Simulation summary

When SnSrLi2Se4 (I-42m, no. 121) is calculated with r2SCAN meta-GGA, the atomic volume is 26 Å^3/atom. When molybdenum phosphide (MoP) (P-6m2, no. 187) is calculated with r2SCAN meta-GGA, the atomic volume is 14 Å^3/atom. In experiments on it, the volume is 14.35 Å³/atom (diffraction). When Mo5Nb3 (P-4m2, no. 115) is calculated with PET-OMAD-S (machine-learned potential), the lowest zone-centre optic mode frequency (negative when imaginary) is 139.2 cm-1. When GaAl3S4Se2 (Cm, no. 8) is calculated with r2SCAN meta-GGA (remark: without LO-TO splitting), the ω_max(Γ) is 491 cm-1. When Y2AlN3 (Immm) (+2.4% biaxial strain in the (010) plane, other dimensions held) is calculated with HSE06 hybrid DFT, the calculated energy band gap is 1.7 eV. We ran r2SCAN meta-GGA on Ag2La2O5 (C2/m, no. 12) (P = 8 GPa) and found that its longest center-to-vertex distance in the Ag coordination polyhedron is 2.097 Å and its relative volume change is -7.044 %. We ran r2SCAN meta-GGA on CuBiO2 (P63/mmc, no. 194) and found that its lowest zone-centre optic mode frequency (negative when imaginary) is 16.05 cm-1. When AgV5 (P2/m, no. 10) is calculated with HSE06 hybrid DFT, the atomic volume is 14 Å^3/atom. We ran DFT-LDA on GaBa2 (I4/mmm, no. 139) and found that its near-Fermi-level density of states (DOS, window half-width ≈ 0.2 eV) is 0.591 states/eV per atom and its mean magnitude of the group velocity on the Fermi surface is 5.296 10⁵ m/s. When ZnNaAs (P-6m2, no. 187) is calculated with HSE06 hybrid DFT, the calculated energy band gap is 0.8 eV. When Sr4SSe3 (Cmmm, no. 65) is calculated with PET-OMat-S (machine-learned potential), the lowest zone-centre optic mode frequency (negative when imaginary) is 69.98 cm-1. We ran r2SCAN meta-GGA on Cu2SiSe3 (Imm2, no. 44) and found that its highest Gamma-point phonon wavenumber of the calculated cell is 432.8 cm-1. When Y2ScInN4 (P4/mmm) (+3% biaxial strain in the (001) plane, other dimensions held) is calculated with DFT (PBEsol), the ΔE vs. the undeformed cell is 28.44 meV/atom and the mean biaxial stress (tension positive) is 10.55 GPa. When GaTi3 (Pm-3n, no. 223) is calculated with r2SCAN meta-GGA, the cell length a is 5.057 Å, the D_calc is 5.477 g/cm³ and the average nearest-neighbour interatomic distance is 2.603 Å. We ran OFR2 on In2Ag2Se3S (Pm, no. 6) (uniaxial [010] strain of +2%, laterally clamped) and found that its near-Fermi-level density of states (DOS, window half-width ≈ 0.2 eV) is 0.051 states/eV per atom, its ΔE vs. the undeformed cell is 2.395 meV/atom and its uniaxial tensile stress (negative in compression) is 1.501 GPa. When Zn2CuNiAg2Ti2 (P-4m2, no. 115) is calculated with DFT (PBEsol), the incompressibility is 143 GPa.